Computed values

SbIn2Bi3 [P-6m2]; PBE; lattice constant a: 4.316 Å; lattice constant c: 12.05 Å; density: 8.357 g/cm³; mean distance to the nearest neighbour: 3.177 Å; shortest distance from Sb to its first shell of neighbours: 3.208 Å; longest distance from Sb to its first shell of neighbours: 3.208 Å
WMo3S3Te5 [Cm], +3.6% shear strain between [010] and [001]; rVV10; theoretical smallest direct gap: 0.698 eV
zinc-blende BP [F-43m], -2% uniaxial strain along [110]; PBE (remark: without LO-TO splitting); highest zone-center phonon: 823 cm-1 [measured: unstrained BP (zinc blende, F-43m): highest zone-centre phonon = 794 cm⁻¹ (300 K, Raman scattering)]
NbCrP8 [C2]; PBEsol; volume: 15.8 Å³/atom
CdZnCl4 [C2/m]; HSE06@PBE; theoretical smallest direct gap: 5.175 eV
ZnCd3O4 [P-43m], -1% (001) biaxial strain; PET-OMat-S+D3(BJ) (machine-learned potential); volume: 15.3 Å³/atom
HfSnS4 [Cmmm]; PET-OMat-S (machine-learned potential); volume: 23.4 Å³/atom
Ta2NbCN2 [Cm], Cm-ordered, unlike-pair fraction 67%; PBE; volume: 11.8 Å³/atom
rhombohedral GeSe, +2% (0001) biaxial strain; PET-MAD-S 1.6 (machine-learned potential) (remark: doubtful: it relaxed to a cell whose proportions differ from the given one's by over 8%); volume: 23.8 Å³/atom [measured: unstrained GeSe (Pnma): volume = 22.57 Å³/atom (diffraction)]
PbTa4C4Sn [P3m1]; LAK; density of states within about 0.2 eV of the Fermi level: 0.175 states/eV per atom
Ba2PbZrO6 [P4/mmm]; PBE; formation energy: -2.48 eV/atom
BaS [P63/mmc]; PBE; lowest optical phonon at the zone centre (negative if imaginary): 46.54 cm⁻¹
BaSrTa2O6 [Amm2], +0.8% [100] uniaxial strain; PBEsol; energy relative to the unstrained cell: 0.603 meV/atom; uniaxial stress, positive in tension: 1.950 GPa
CaSnO3 [Pm-3m], at the lattice parameters of CaTiO3; PBE; electron effective mass: 0.29 m_e
ZrO2 [P42/nmc], +2% uniaxial strain along [110]; PBEsol (remark: without LO-TO splitting); highest zone-center phonon: 636 cm-1 [measured: unstrained ZrO2 (tetragonal, P42/nmc): highest zone-centre phonon = 648 cm⁻¹ (powder, Raman spectroscopy)]
In2Ga2P3As [Pmm2], +2% uniaxial strain along [100]; GLLB-SC; hole mass (harmonic mean over directions): 0.174 m_e
GaIn2BN4 [Pm]; GFN1-xTB (tight binding); volume: 13.1 Å³/atom
InAl3O6 [R3]; TPSS (remark: doubtful: it includes the strain energy of another functional's geometry); formation energy: -2.71 eV/atom
LuAlTa2Se8 [Cm], at the lattice parameters of LuScTa2Se8; PBE; theoretical band gap: 0.59 eV
SiGe [Imm2]; PBE; bulk modulus: 75 GPa
CeRu2Si2 [I4/mmm], -1.5% biaxial strain in the (001) plane, other dimensions held; r2SCAN; density of states within about 0.2 eV of the Fermi level: 1.036 states/eV per atom; energy relative to the unstrained cell: 10.76 meV/atom; mean in-plane stress, positive in tension: -6.685 GPa
CoRuSi4 [I41/amd]; PBEsol; density of states within about 0.4 eV of the Fermi level: 0.492 states/eV per atom
ZrNbO4 [P-4m2]; MACE-MPA-0 (machine-learned potential) (remark: without LO-TO splitting); highest zone-center phonon: 566 cm-1
ZrVWC2 [R3m], +1.2% (0001) biaxial strain; PBEsol; lattice constant a: 3.129 Å; lattice constant c: 21.55 Å; density: 9.542 g/cm³; mean distance to the nearest neighbour: 2.132 Å; shortest distance from Zr to its first shell of neighbours: 2.226 Å; longest distance from Zr to its first shell of neighbours: 2.226 Å